First-principles data

C$_{14}$H$_{12}$N$_{2}$O$_{4}$ (space group P$\bar{1}$) | r2SCAN+rVV10 | V/N: 9.0 Å3/atom; vs experiment: volume 9.58 Å³/atom (150 K, diffraction)
beryllium perrhenate (BeRe$_{2}$O$_{8}$) (space group P$\bar{3}$m1) | r2SCAN+rVV10 | V/N: 13.6 Å3/atom
TlCaSbI$_{6}$ (space group P312) | r2SCAN+rVV10 | V/N: 43.5 Å3/atom
Y3Zn2Ge4 (space group C2/m) | DFT (r2SCAN) | V/N: 20.2 Å3/atom
SrMgSe$_{2}$ (space group R$\bar{3}$m) | r2SCAN+rVV10 | V/N: 25.1 Å3/atom
CePtGe$_{2}$ (space group Immm) | DFT (r2SCAN) | V/N: 20.3 Å3/atom
UNpGa (space group P-1) | DFT (r2SCAN) | V/N: 19.9 Å3/atom
K$_{4}$YPu$_{3}$O$_{12}$ (space group I4/mmm) | DFT (r2SCAN) | V/N: 15.5 Å3/atom
CaGaSn2 (space group P4/mmm) | DFT (r2SCAN) | V/N: 24.6 Å3/atom
La$_{5}$C$_{2}$Br$_{9}$ (space group Pnma) | r2SCAN+rVV10 | V/N: 28.9 Å3/atom; vs experiment: volume 28.99 Å³/atom (293 K, diffraction)
TiCuSi2 (space group I4/mmm) | DFT (r2SCAN) | V/N: 13.7 Å3/atom
C$_{2}$H$_{9}$N$_{4}$NaO$_{3}$S (space group P$\bar{1}$) | r2SCAN+rVV10 | V/N: 9.7 Å3/atom; vs experiment: volume 10.42 Å³/atom (296 K, diffraction)
Au$_{2}$AgIn (space group Pmmn) | DFT (r2SCAN) | V/N: 18.4 Å3/atom
C$_{3}$H$_{11}$NO$_{7}$P$_{2}$Zn (space group P$\bar{1}$) | r2SCAN+rVV10 | V/N: 8.9 Å3/atom; vs experiment: volume 9.20 Å³/atom (110 K, diffraction)
MgZr5Ru4 (space group P4/mmm) | DFT (r2SCAN) | V/N: 18.2 Å3/atom
Y$_{6}$NiI$_{10}$ (space group P$\bar{1}$) | r2SCAN+rVV10 | V/N: 36.2 Å3/atom; vs experiment: volume 36.06 Å³/atom (293 K, diffraction)
Mg$_{4}$Pd$_{3}$Au$_{2}$ (space group C2/m) | DFT (r2SCAN) | V/N: 16.3 Å3/atom
CoMoO6Sr2 (space group C2/m) | r2SCAN+U | V/N: 12.4 Å3/atom
BaAg$_{3}$Sn (space group Imma) | DFT (r2SCAN) | V/N: 27.3 Å3/atom
Ti$_{2}$RhAu (space group P4/mmm) | DFT (r2SCAN) | V/N: 15.8 Å3/atom
Mn5NiRh4 (space group P4/mmm) | DFT (r2SCAN) | V/N: 13.6 Å3/atom
MgTa$_{5}$Ru$_{6}$ (space group Immm) | DFT (r2SCAN) | V/N: 15.5 Å3/atom
LiPbAuS$_{2}$ (space group P2/c) | DFT (r2SCAN) | V/N: 22.5 Å3/atom
Rb$_{2}$Li$_{2}$RhO$_{4}$ (space group C2/m) | DFT (r2SCAN) | V/N: 12.8 Å3/atom
C$_{16}$H$_{11}$N$_{3}$ (space group P$\bar{1}$) | r2SCAN+rVV10 | V/N: 9.4 Å3/atom; vs experiment: volume 9.89 Å³/atom (293 K, diffraction)
Ac$_{2}$HgIO$_{8}$ (space group C2/m) | DFT (r2SCAN) | V/N: 16.4 Å3/atom
C$_{7}$H$_{10}$N$_{6}$O$_{8}$ (space group C2/c) | r2SCAN+rVV10 | V/N: 8.7 Å3/atom
Cs$_{2}$CdMnCl$_{6}$ (space group Fm$\bar{3}$m) | r2SCAN+U+rVV10 | V/N: 27.3 Å3/atom
Na$_{2}$AgF$_{4}$ (space group P2$_{1}$/c) | DFT (r2SCAN) | V/N: 13.5 Å3/atom
C$_{10}$H$_{9}$Mo$_{2}$N$_{3}$O$_{8}$ (space group P$\bar{1}$) | r2SCAN+rVV10 | V/N: 10.5 Å3/atom
Er$_{3}$Fe$_{5}$O$_{12}$ (space group Ia$\bar{3}$d) | r2SCAN+U | V/N: 11.7 Å3/atom
Rb$_{2}$KAuO$_{2}$ (space group Pnnm) | r2SCAN+rVV10 | V/N: 23.2 Å3/atom